DFT results

DFT-r2SCAN gives HfMoRu (P-3m1) a heat of formation of -0.33 eV/atom.

DFT-r2SCAN predicts that AuGaHfO3 (C2/c) has a ρ_calc of 10.17 g/cm^3, a signed distance to the hull of all other phases (positive above) of 93 meV per atom and a cohesive energy E_c of 5.94 eV/atom.

DFT-HSE06 predicts that VS (Pmmn) has a computed direct gap E_g^dir of 2.42 eV.

DFT-HSE06 gives NaMgPS4 (I-4) a computed bandgap of 4.05 eV.

DFT-r2SCAN predicts that BaLa3As3S (Pmmn) has an average volume per atom of 30.6 Å3/atom.

DFT-r2SCAN predicts that YFe2SiC (Cmcm) has an average volume per atom of 13.6 Å3/atom.

DFT-r2SCAN predicts that Tl2MoO6 (C2/c) has a heat of formation of -1.35 eV/atom.

DFT-r2SCAN predicts that Sr4Ru2WO12 (R-3) has a bulk elastic modulus of 125 GPa.

DFT-r2SCAN predicts that Th2Mn3Ni7 (P-62m) has an average volume per atom of 14.8 Å3/atom.

DFT-r2SCAN predicts that Ag2RhHfO5 (P21/m) has a ρ_calc of 8.09 g/cm^3, a signed distance to the hull of all other phases (positive above) of 141 meV per atom and a cohesive energy E_c of 5.02 eV/atom.

As measured, GeO2 (P3121) has a formation enthalpy of -555 kJ/mol (β, trigonal) and a cohesive energy of 4.9094 eV per atom (hexagonal, 0 K). the RPA on formation and cohesion (on r2SCAN's orbitals) predicts that quartz-type GeO2 has a formation energy in the random phase approximation of -1.83 eV/atom and a RPA atomization energy per atom of 4.76 eV/atom.

r2SCAN+rVV10 predicts that Sn2NbSiS6 (P1) has a heat of formation of -0.78 eV/atom.

Experimentally, As2Se3 (P21/c) has a volume of 25.93 Å³/atom (diffraction). r2SCAN+D4 gives As2Se3 (C2/m) an average volume per atom of 24.8 Å3/atom.

r2SCAN+U predicts that FeSc2AlO6 (P-6m2) has a computed bandgap of 2.16 eV.

DFT-r2SCAN predicts that SrScCoRuAg (P3m1) (remark: the magnetic order is undecided) has a net spin moment of 0.25 μB/atom.

PBEsol+DMFT at 600 K with a fixed double counting gives Co2Pd3CuZn6 (P-3m1) (double counting: fixed, bands: pbesol, kelvin: 600) a magnetic-ion character at the poorer band edge in DMFT, set to 0 if gapless or if a wide band determines the gap of 0.00 %.

r2SCAN+U gives IrWO6 (R-3) a ρ_calc of 7.58 g/cm^3, a signed distance to the hull of all other phases (positive above) of 97 meV per atom and a total density of states (TDOS) at E_F of 0.14 per eV per atom.

r2SCAN+rVV10 predicts that Ni3BiN (P63/mmc) (remark: the magnetic order is undecided) has a maximum atomic magnetic moment μ_max of 0.31 μ_B, a magnetization of 0.00 T, a magnitude of the spin polarization at the Fermi level of 0.00 % and an energy change from FM to the most stable non-FM ordering of -2 meV per magnetic atom.

DFT-r2SCAN gives HfW2O6 (P21/c) an average volume per atom of 11.4 Å3/atom.

r2SCAN+U gives MnCrO4 (Cmmm) a ρ_calc of 5.02 g/cm^3 and a total density of states (TDOS) at E_F of 0.314 per eV per atom.

Experiment gives CaCO3 (Pnma) a density of 2.93 g/cm³ (aragonite, mineral specific gravity). Experiment gives CaCO3 (R-3c) a cohesive energy of 2849.3 kJ/mol (298 K, enthalpy of atomisation at 298.15 K). DFT-r2SCAN predicts that aragonite (CaCO3) has a ρ_calc of 2.97 g/cm^3, a signed distance to the hull of all other phases (positive above) of -223 meV per atom and a cohesive energy E_c of 6.08 eV/atom.

r2SCAN+rVV10 predicts that Hg2GeSiAs4 (I-4) has an average volume per atom of 24.4 Å3/atom.

DFT-r2SCAN gives Mn2IrPd2Zn (P4/mmm) a ρ_calc of 11.36 g/cm^3, a signed distance to the hull of all other phases (positive above) of 127 meV per atom, a cohesive energy E_c of 4.29 eV/atom and a total density of states (TDOS) at E_F of 0.40 per eV per atom.

r2SCAN+rVV10 gives NiHfSe4 (P2/m) an average volume per atom of 21.6 Å3/atom.

r2SCAN+rVV10 predicts that ordered BiTe0.5Se2.5 (P21/m) has a heat of formation of -0.22 eV/atom.

DFT-r2SCAN predicts that a (100)-oriented surface of Mn2FeO3 (Ibam) has a valence band maximum below the vacuum level of 3.56 eV.

r2SCAN+rVV10 gives HfInBiSe (P3m1) a ρ_calc of 9.17 g/cm^3, a signed distance to the hull of all other phases (positive above) of 216 meV per atom, a cohesive energy E_c of 4.14 eV/atom and a total density of states (TDOS) at E_F of 0.63 per eV per atom.

DFT-r2SCAN gives Mg3MnScN4 (C2/m) a maximum atomic magnetic moment μ_max of 3.13 μ_B, a magnetization of 0.40 T, a magnitude of the spin polarization at the Fermi level of 44 % and an energy change from FM to the most stable non-FM ordering of 4 meV per magnetic atom.

r2SCAN+U predicts that HfW4O12 (I4/mmm) has an average volume per atom of 12.7 Å3/atom.

r2SCAN+U gives CaBiFeO4 (Pmc21) a ρ_calc of 6.50 g/cm^3 and a signed distance to the hull of all other phases (positive above) of 75 meV per atom.

DFT-r2SCAN predicts that YAgOTe (P4/nmm) has a heat of formation of -2.04 eV/atom.

DFT-r2SCAN gives Sc6Si (Pbcm) a heat of formation of -0.21 eV/atom.